TaAuZn2 in No. 225 was studied in vdW-DF-cx, where its density of states within about 0.2 eV of the Fermi energy equals 0.650 states/eV per atom and its average Fermi velocity equals 3.275 10⁵ m/s.

WRhNi4 in No. 216 was studied in HSE (remark: without LO-TO splitting), where its highest Γ-point phonon frequency equals 452 cm⁻¹.

YAgS2 in No. 19 (in the unit cell of YAgSe2) was studied in DD-r2SCANH, where its calculated min. direct gap equals 3.554 eV.

Within LDA, SnBi4S7 in No. 164 (remark: without LO-TO splitting) is found to have a highest Γ-point phonon frequency of 265 cm⁻¹.

Ga5N2P3 in No. 160 was studied in r²SCAN, where its lattice parameter a equals 3.600 Å, its lattice parameter c equals 44.18 Å, its crystal density equals 4.718 g/cm³ and its ⟨d_NN⟩ equals 2.128 Å.

FeIr2Rh2 in No. 8 was studied in HSE (remark: not the ground state), where its net spin moment equals 0.8 μB/atom.

Ta3Pd2 in I4/mmm was studied in PET-MAD-S 1.6 (machine-learned potential), where its incompressibility equals 177 GPa.

Within MS-B86bl, Ag2Al7 in No. 162 (remark: doubtful) is found to have a density of states within about 0.2 eV of the Fermi energy of 0.304 states/eV per atom.

Within r²SCAN, NiAu2 in No. 139 (remark: without LO-TO splitting) is found to have a highest Γ-point phonon frequency of 208 cm⁻¹.

AgRhS2 in No. 166 was studied in MS2 (remark: doubtful: it includes the strain energy of another functional's geometry), where its heat of formation equals -0.4 eV atom⁻¹.

Within HSE, ZnO2 (zinc peroxide) in No. 205 ((001) plane strained biaxially by -4.5%, remaining dimensions unchanged) is found to have a calculated band gap E_g of 4.6 eV. Experimentally, ZnO2 (Pa-3) has a band gap of 4.6 eV (nanostructure, optical absorption).

Within revTPSS, LaAuMn2 in R3m (remark: not the ground state) is found to have a density of states within about 0.2 eV of the Fermi energy of 0.834 states/eV per atom, an average Fermi velocity of 2.548 10⁵ m/s, a spin polarization near E_F of -37.78 % and a maximum local spin moment of 3.807 Bohr magnetons.

Within GGA-PBEsol, YPd4Ag in No. 216 is found to have a wavenumber of the lowest-lying optical phonon at the Brillouin zone centre (negative if imaginary) of 59.70 cm⁻¹, a dimensionless electron–phonon coupling λ_el-ph of 0.383 and an electron mean free path at 300 K of 5.477 nm.

Li3SeF in No. 221 was studied in GAM, where its mean atomic volume equals 13 Å3/atom.

Mg2Cu3S4Te in No. 160 (ε = +3% along [0001], all other strain components zero) was studied in r²SCAN, where its calculated band gap E_g equals 0.0 eV.

dolomite-type SrMgC2O6 (under biaxial strain of +2% in the (0001) plane) was studied in GGA-PBEsol, where its static relative permittivity equals 10.